First-principles data

* zinc-blende CaAs: r2SCAN+D3(BJ) (remark: doubtful: it includes the strain energy of another functional's geometry) ΔHf -0.4 eV per atom
* ScNi2Al5 (Immm): MACE-MPA-0 (machine-learned potential) (remark: without LO-TO splitting) highest-frequency Γ mode without LO–TO splitting 418 1/cm
* NiTiO3 (R32), R32 order with 75% unlike pairs: r²SCAN net magnetic moment μ 0.4 μ_B/atom [experimental value: NiTiO3 (R-3): saturation moment per atom = 0.446 μB (in a saturating field, 1.5 K, pulsed-field magnetisation)]
* Hf3Ti3Ge2Si (P-62m): r²SCAN ΔHf -0.8 eV per atom
* MgTiFe4 (F-43m): SCAN+rVV10 (remark: doubtful) net magnetic moment μ 1.1 μ_B/atom
* TiNb2Ge2 (P4/mbm), on the lattice of TiNb2Si2: MS-B86bl density of states within about 0.2 eV of the Fermi energy 0.298 states/eV per atom
* Rb2TeSeS4 (P1), +1.2% uniaxial strain along [001]: HSE06 average electron effective mass 0.88 m₀
* CoPS (Pca2_1): PBEsol median energy of optical excitations 3.104 eV
* MnNi2In3 (P4/mmm), at 3 GPa: PBEsol volume change -2.376 %
* LaAuO3 (Ama2): WC (remark: doubtful: it includes the strain energy of another functional's geometry) ΔHf -1.9 eV per atom
* HfZr3Pb2As2 (P3m1), on the lattice of HfZr3Sb2As2: r²SCAN elastic stiffness c33 165.7 GPa, elastic stiffness c44 104.8 GPa, polycrystalline Poisson's ratio ν (Hill average) 0.368
* NiAu5In4 (C2/m): PET-OMat-S (machine-learned potential) B0 80 GPa
* CaIn2SiO6 (Cc), -1.2% biaxial strain in the (001) plane: PBEsol average electron effective mass 0.34 m₀
* SrMgZn2Ga2 (P-3m1): r²SCAN ΔHf -0.3 eV per atom
* Ba4PdCuZn2 (P-6m2): BEEF-vdW density of states within about 0.2 eV of the Fermi energy 0.904 states/eV per atom
* CoCu3C6N6 (P-31m): r²SCAN (remark: doubtful: two programs disagree under PBEsol) atomic volume 16 A^3/atom